At the SevenNet-l3i5 (machine-learned potential) level, CsIrSe2 (P-3m1) shows an elastic stiffness coefficient c<sub>44</sub> of 18.71 GPa, an isotropic Poisson ratio (VRH) of 0.315, a longitudinal wave velocity of the polycrystalline aggregate of 3.391 km s⁻¹, a polycrystalline transverse sound velocity of 1.763 km s⁻¹ and a Debye temperature from elastic constants of 195.6 K.
At the PBEsol level, cubic RbKNaP (F-43m) shows an elastic stiffness coefficient c<sub>44</sub> of 2.86 GPa, an isotropic Poisson ratio (VRH) of 0.393 and a longitudinal wave velocity of the polycrystalline aggregate of 3.136 km s⁻¹.
At the PET-OMat-S (machine-learned potential) level, AgZn2 (P-3m1) shows an elastic stiffness coefficient c<sub>44</sub> of 9.67 GPa, an isotropic Poisson ratio (VRH) of 0.430, a longitudinal wave velocity of the polycrystalline aggregate of 3.322 km s⁻¹, a polycrystalline transverse sound velocity of 1.165 km s⁻¹ and a Debye temperature from elastic constants of 156.2 K.
At the MACE-MPA-0 (machine-learned potential) level, tetragonal ZnCd<sub>4</sub>S<sub>4</sub>Te (I-4) shows an elastic stiffness coefficient c<sub>44</sub> of 23.92 GPa, an isotropic Poisson ratio (VRH) of 0.350, a longitudinal wave velocity of the polycrystalline aggregate of 3.809 km s⁻¹, a polycrystalline transverse sound velocity of 1.829 km s⁻¹ and a Debye temperature from elastic constants of 205.2 K.
According to PBEsol, tetragonal LuOs<sub>2</sub>Al<sub>2</sub>B (P4/mmm) has an elastic stiffness coefficient c<sub>44</sub> of 58.32 GPa, an isotropic Poisson ratio (VRH) of 0.267, a longitudinal wave velocity of the polycrystalline aggregate of 5.227 km s⁻¹, a polycrystalline transverse sound velocity of 2.946 km s⁻¹ and a Debye temperature from elastic constants of 391.7 K.
At the PET-MAD-S 1.6 (machine-learned potential) level, rhombohedral BaAsH (R3m) shows an elastic stiffness coefficient c<sub>44</sub> of 27.29 GPa, an isotropic Poisson ratio (VRH) of 0.256, a longitudinal wave velocity of the polycrystalline aggregate of 3.620 km s⁻¹, a polycrystalline transverse sound velocity of 2.073 km s⁻¹ and a Debye temperature from elastic constants of 231.4 K.
According to HSE06, tetragonal CaCu<sub>2</sub>SiTe<sub>4</sub> (I-42m) (remark: doubtful: the cell is unstable against strain in DFT) has an elastic stiffness coefficient c<sub>44</sub> of 14.91 GPa, an isotropic Poisson ratio (VRH) of 0.375, a longitudinal wave velocity of the polycrystalline aggregate of 3.434 km s⁻¹, a polycrystalline transverse sound velocity of 1.536 km s⁻¹ and a Debye temperature from elastic constants of 166.3 K.
At the PET-OMAD-S+D3(BJ) (machine-learned potential) level, In4As2PSb (I-4) shows an elastic stiffness coefficient c<sub>44</sub> of 33.23 GPa, an isotropic Poisson ratio (VRH) of 0.311, an empirically predicted hardness H<sub>V</sub> of 3.706 GPa, a longitudinal wave velocity of the polycrystalline aggregate of 3.981 km s⁻¹, a polycrystalline transverse sound velocity of 2.086 km s⁻¹ and a Debye temperature from elastic constants of 228.6 K.
At the PBEsol level, B2 YZn (P = 1 GPa) shows an elastic stiffness coefficient c<sub>44</sub> of 48.59 GPa, an isotropic Poisson ratio (VRH) of 0.283, a longitudinal wave velocity of the polycrystalline aggregate of 4.422 km s⁻¹, a polycrystalline transverse sound velocity of 2.431 km s⁻¹ and a Debye temperature from elastic constants of 290.2 K. Experimentally, YZn (Pm-3m) has a Debye temperature of 307 K (from the elastic constants, on a single crystal). Experimentally, YZn (Pm-3m) at ambient pressure has a C44 of 47.3 GPa (single crystal, single-crystal measurement).
At the PBEsol level, hexagonal tungsten diarsenide (P6<sub>3</sub>/mmc) shows an elastic stiffness coefficient c<sub>44</sub> of 57.85 GPa, an isotropic Poisson ratio (VRH) of 0.309, a longitudinal wave velocity of the polycrystalline aggregate of 4.370 km s⁻¹, a polycrystalline transverse sound velocity of 2.298 km s⁻¹ and a Debye temperature from elastic constants of 287.5 K.
At the PET-OMat-S (machine-learned potential) level, tetragonal AlY<sub>4</sub>Ga<sub>3</sub> (P4/mmm) shows an elastic stiffness coefficient c<sub>44</sub> of 57.51 GPa, an isotropic Poisson ratio (VRH) of 0.314, a longitudinal wave velocity of the polycrystalline aggregate of 4.363 km s⁻¹, a polycrystalline transverse sound velocity of 2.274 km s⁻¹ and a Debye temperature from elastic constants of 266.4 K.
According to PET-OMAD-S (machine-learned potential), rhombohedral CaZrN<sub>2</sub> (R-3m) has an elastic stiffness coefficient c<sub>44</sub> of 115.8 GPa, an isotropic Poisson ratio (VRH) of 0.191, a longitudinal wave velocity of the polycrystalline aggregate of 8.094 km s⁻¹, a polycrystalline transverse sound velocity of 5.004 km s⁻¹ and a Debye temperature from elastic constants of 699.1 K.
At the PET-MAD-S 1.6 (machine-learned potential) level, hexagonal Zn<sub>3</sub>SeTe<sub>2</sub> (P6<sub>3</sub>mc) shows an elastic stiffness coefficient c<sub>44</sub> of 21.64 GPa, an isotropic Poisson ratio (VRH) of 0.283, a longitudinal wave velocity of the polycrystalline aggregate of 3.918 km s⁻¹, a polycrystalline transverse sound velocity of 2.155 km s⁻¹ and a Debye temperature from elastic constants of 239.6 K.
At the MACE-MPA-0 (machine-learned potential) level, tetragonal MnFe<sub>2</sub>Co (I4/mmm) shows an elastic stiffness coefficient c<sub>44</sub> of 110.6 GPa, an isotropic Poisson ratio (VRH) of 0.223, a longitudinal wave velocity of the polycrystalline aggregate of 4.905 km s⁻¹, a polycrystalline transverse sound velocity of 2.929 km s⁻¹ and a Debye temperature from elastic constants of 432.8 K.
According to SevenNet-0 (machine-learned potential), rhombohedral Cd<sub>3</sub>Hg<sub>2</sub>SeTe<sub>4</sub> (R3m) has an elastic stiffness coefficient c<sub>44</sub> of 8.42 GPa, an isotropic Poisson ratio (VRH) of 0.373, a longitudinal wave velocity of the polycrystalline aggregate of 2.779 km s⁻¹, a polycrystalline transverse sound velocity of 1.249 km s⁻¹ and a Debye temperature from elastic constants of 127.8 K.
At the PET-OMat-S (machine-learned potential) level, trigonal GaAlPBi (P3m1) shows an elastic stiffness coefficient c<sub>44</sub> of 14.18 GPa, an isotropic Poisson ratio (VRH) of 0.308, a longitudinal wave velocity of the polycrystalline aggregate of 3.820 km s⁻¹, a polycrystalline transverse sound velocity of 2.012 km s⁻¹ and a Debye temperature from elastic constants of 224.5 K.